compound  space group  functional  remark  volume [Å³ per atom]  experiment
1T-VCl2  -  BLYP  it relaxed far from the starting structure  44.1  -
Hg7InS6Cl5  P-1  PBE  -  28.3  volume 25.02 Å³/atom (293 K, diffraction)